Simulation summary

r2SCAN+SOC run on rhombohedral In2Ga2N3Sb in R3m, P = 8 GPa finished: computed electronic band gap = 0.0 eV
GAM run on tetragonal MnRe3Ga4Si4 in I4mm, +3% [110] uniaxial strain finished: computed electronic band gap = 0.0 eV
PBEsol run on scheelite-type barium molybdate in I41/a finished: computed electronic band gap = 4.0 eV; vs experiment: band gap 4.43 eV (Urbach fit of absorption edge)
rev-vdW-DF2 run on PtS in P42/mmc, -1.5% uniaxial strain along [100], other dimensions held (remark: doubtful: the gap is so narrow that the bands may be crossed or inverted) finished: computed electronic band gap = 0.1 eV; vs experiment: unstrained PtS (P42/mmc): band gap 0.64 eV (thermal gap)
r2SCAN+D3(BJ) run on hexagonal strontium oxide (SrO) in P63/mmc, wurtzite starting geometry finished: computed electronic band gap = 3.0 eV; vs experiment: SrO (phase not stated): band gap 5.7 eV (indirect, approximate)
r2SCAN run on tetragonal Nb3Pd2 in I4/mmm, (001) biaxial strain, ε = +3% finished: computed electronic band gap = 0.0 eV
HSE06 run on monoclinic ordered YAl0.5In0.5O3 in Cm, (100) biaxial strain, ε = -2% finished: computed electronic band gap = 4.5 eV
PBEsol+D3(BJ) run on ZnCdO4 in P21/c finished: computed electronic band gap = 1.8 eV
HSE06 run on tetragonal Mg2YZn4 in I4/mmm finished: computed electronic band gap = 0.0 eV
PBEsol run on tetragonal BaCuZn3 in I4mm finished: computed electronic band gap = 0.0 eV
r2SCAN run on Ac4N2O3 in C2/m finished: computed electronic band gap = 1.8 eV
LDA run on hexagonal BaPdAs in P-6m2 finished: computed electronic band gap = 0.0 eV
HSE06 run on cubic diamond (carbon), strained +2.25% in shear between [001] and [110] finished: computed electronic band gap = 5.3 eV; vs experiment: unstrained C (diamond, Fd-3m): band gap 5.47 eV
r2SCAN run on Sr3CaO4 in Cmmm finished: computed electronic band gap = 3.8 eV
HSE06 run on rhombohedral Zr2AlN in R3m finished: computed electronic band gap = 0.0 eV
HSE06 run on ScTiInAl in I4/mmm finished: computed electronic band gap = 0.0 eV